Formula	Space group	System	Functional	Remark	Volume [Å³ per atom]	measured
lithium hexafluoroarsenate	R-3	-	r²SCAN	doubtful: two programs disagree under PBEsol	11	-
In2Al3As5	C2	-2% biaxial strain in the (001) plane	GGA-PBE	-	25	-
Sn	P63/mmc	-	GFN1-xTB (tight binding)	-	34	Sn (I41/amd): volume = 27.06 Å³/atom (298 K, diffraction)
tungsten molybdenum tantalum sulfide W2MoTaS8	P3m1	-	PBE+D3(BJ)	-	18	-
α-NaAlO2	R-3m	-1% uniaxial strain along [1-100]	GGA-PBE	-	10	-
IrP4	Immm	-	PBE+D3(BJ)	-	15	-
ordered W0.5Mo0.5N	Imm2	uniaxially strained by +1% along [010]	GGA-PBEsol	-	10	-
CdCu3O4	Pm	-	PET-OMat-S (machine-learned potential)	-	13	-
Ru2Co2PtAl5	P4mm	+2.4% uniaxial strain along [001]	GGA-PBE	-	13	-
scandium indium nitride Sc2InN3	Immm	-	PET-MAD-S 1.6 (machine-learned potential)	-	12	-
alpha-aluminum fluoride	R-3c	-	PET-OMat-S (machine-learned potential)	-	12	volume = 10.92 Å³/atom (diffraction)
Cs4MnAs2Cl12	R-3m	uniaxially strained by -1.5% along [1-100]	PET-OMat-S+D3(BJ) (machine-learned potential)	-	29	-
β-magnesium chloride	P-3m1	+1.5% isotropic strain within the (0001) plane	PET-OMat-S+D3(BJ) (machine-learned potential)	-	22	unstrained MgCl2 (P-3m1): volume = 22.68 Å³/atom (diffraction)
HfSnGeSi3N8	Pm	under an applied pressure of 4.5 GPa	PET-MAD-S 1.6 (machine-learned potential)	-	12	-
MnFe3Ni3Co	Pmm2	-	r²SCAN	-	12	-
copper niobium oxide CuNbO3	R-3c	uniaxially strained by -1.2% along [1-100]	LDA	-	11	unstrained CuNbO3 (C2/m): volume = 13.54 Å³/atom (diffraction)
In2GeSiO7	Cm	+1.6% isotropic strain within the (001) plane	GGA-PBEsol	-	13	-
Ti2V3MoN6	P3m1	-	GFN1-xTB (tight binding)	doubtful: it relaxed to a cell whose proportions differ from the given one's by over 8%	8	-
Os2Si3	Pbcn	-	PET-MAD-S 1.6 (machine-learned potential)	-	14	volume = 13.74 Å³/atom (diffraction)
Ge2HfZrO6	P4/mmm	at 10 GPa	GGA-PBE	-	13	-
samarium manganese silicide Sm2Mn3Si6	Amm2	-	GGA-PBE	-	17	-
ordered Hf0.25Ti0.75N	C2/m	+4.5% isotropic strain within the (001) plane	PET-OMat-S (machine-learned potential)	-	11	-
HgZn2Se3	Immm	at 2.5 GPa	GGA-PBEsol	-	19	-
ordered W0.5Mo0.5O3	Imma	uniaxially strained by +0.5% along [010]	r²SCAN	-	14	-